{"compound": "Sn5Ge3", "space_group": "Cm", "system": "ordered, space group Cm, 50% unlike pairs", "method": "DFT-r2SCAN", "V/N [Å³ per atom]": 30.4}
{"compound": "B4PAsSb2", "space_group": "P3m1", "method": "DFT-PBEsol", "formation energy per atom [eV/atom]": 0.20}
{"compound": "NiIrW2", "space_group": "Pmmm", "method": "PET-OMat-S (machine-learned potential)", "lowest ω_opt(Γ) (< 0 if imaginary) [cm⁻¹]": 86.63}
{"compound": "double perovskite NbYBa2O6", "lab value": "band gap 3.8 eV (powder, diffuse reflectance)", "method": "DFT-PBE", "calculated band gap [eV]": 2.97}
{"compound": "TaSiC2", "space_group": "P3m1", "system": "under 3 GPa pressure", "method": "DFT-PBEsol", "lattice parameter a [Å]": 3.197, "lattice parameter c [Å]": 16.26, "crystal density [g/cc]": 8.067, "nearest-neighbor distance averaged over all atoms [Å]": 1.949, "shortest Si–X distance (X in the first shell) [Å]": 1.867, "maximum distance from Si to its first-shell neighbors [Å]": 1.959}
{"compound": "ScAl3O6", "space_group": "Cm", "system": "on the lattice of ScGa3O6", "method": "optB86b-vdW", "electron effective mass m* [m₀]": 0.53}
{"compound": "Zr2Al", "space_group": "I4/mcm", "system": "+0.5% biaxial strain in the (001) plane", "method": "DFT-PBE", "density of electronic states g(E) within roughly 0.2 eV on either side of the Fermi level [states/eV per atom]": 1.145}
{"compound": "In3Sc2B3N8", "space_group": "Pm", "method": "DFT-PBEsol", "electron effective mass m* [m₀]": 0.25}
{"compound": "GeHfO4", "space_group": "Cmmm", "method": "GW (G0W0 from PBE)", "calculated band gap [eV]": 3.06}
{"compound": "FeNi", "space_group": "Pm-3m", "system": "under 5 GPa pressure", "lab value": "FeNi (tetrataenite, P4/mmm) at ambient pressure: density 8.275 g/cm³ (calculated from cell)", "method": "DFT-PBE", "lattice parameter a [Å]": 2.832, "crystal density [g/cc]": 8.370, "nearest-neighbor distance averaged over all atoms [Å]": 2.453, "shortest Ni–X distance (X in the first shell) [Å]": 2.453, "maximum distance from Ni to its first-shell neighbors [Å]": 2.453, "change in cell volume [%]": -2.640}
{"compound": "ZnCd2S2Se", "space_group": "P3m1", "method": "DFT-PBE", "elastic stiffness c33 [GPa]": 98.56, "elastic stiffness c44 [GPa]": 16.95, "ν_H": 0.339, "isotropic aggregate V_P [km/s]": 4.072, "v_t (polycrystal) [km/s]": 2.010, "Debye temperature derived from elastic moduli [K]": 229.0}
{"compound": "zinc-blende BeSe", "space_group": "F-43m", "lab value": "band gap 4.2 eV", "method": "GW (G0W0 from LDA)", "calculated band gap [eV]": 3.65}
{"compound": "Ga2AlP3", "space_group": "P3m1", "method": "DFT-r2SCAN", "calculated direct gap E_g,dir [eV]": 2.377}
{"compound": "CaMg4Zr", "space_group": "P-6m2", "method": "LAK", "density of electronic states g(E) within roughly 0.4 eV on either side of the Fermi level [states/eV per atom]": 0.850}
{"compound": "MnV2O6", "space_group": "C2/m", "system": "on the lattice of CoV2O6", "method": "DFT (LDA)", "total magnetic moment per atom [μB per atom]": 0.56}
{"compound": "Li4AgCuAs2", "space_group": "R3m", "method": "PET-OMat-S (machine-learned potential)", "bulk elastic modulus [GPa]": 59}
{"compound": "GeSiO4", "space_group": "I41md", "system": "ε_biax = +1% in the (001) plane", "method": "DFT-PBEsol", "lattice parameter a [Å]": 6.157, "lattice parameter c [Å]": 5.546, "crystal density [g/cc]": 5.204, "nearest-neighbor distance averaged over all atoms [Å]": 1.789, "shortest Ge–X distance (X in the first shell) [Å]": 1.868, "maximum distance from Ge to its first-shell neighbors [Å]": 1.903}
{"compound": "ZnMg3O4", "space_group": "P2/m", "method": "DFT-r2SCAN", "calculated band gap [eV]": 3.68}
{"compound": "Al2InAs2P", "space_group": "P3m1", "method": "DFT-r2SCAN", "elastic stiffness c33 [GPa]": 145.3, "elastic stiffness c44 [GPa]": 35.57, "ν_H": 0.266, "H_V (empirical estimate) [GPa]": 6.129, "isotropic aggregate V_P [km/s]": 5.596, "v_t (polycrystal) [km/s]": 3.160}
{"compound": "MnZnTe2", "space_group": "Pmmm", "system": "ε_biax = +2.25% in the (010) plane", "method": "DFT-PBE", "total magnetic moment per atom [μB per atom]": 0.00}
{"compound": "tetragonal gamma-AlLiO2", "system": "ε_biax = -0.5% in the (001) plane", "method": "DFT-PBEsol", "relative change in the (001) interplanar spacing [%]": 0.424}
{"compound": "SrAl2SnO6", "space_group": "I-42m", "method": "SevenNet-l3i5 (machine-learned potential)", "lowest ω_opt(Γ) (< 0 if imaginary) [cm⁻¹]": -205.7}
{"compound": "AlB2-type TaB2", "space_group": "P6/mmm", "method": "PET-OMat-S (machine-learned potential)", "lowest ω_opt(Γ) (< 0 if imaginary) [cm⁻¹]": 394.5}
{"compound": "LaMnO3", "space_group": "R-3c", "system": "no spin", "lab value": "LaMnO3 (R-3c): volume 11.60 Å³/atom (diffraction)", "method": "DFT-PBEsol", "V/N [Å³ per atom]": 10.9}